Compound	Symmetry	Case	Functional	Volume [Å³/atom]	experiment
MnVAsP	P3m1	-	SevenNet-l3i5 (machine-learned potential)	14	-
RuGa	P4/mmm	at 3 GPa	PBE	14	RuGa (Pm-3m) at ambient pressure: volume 13.64 Å³/atom (diffraction)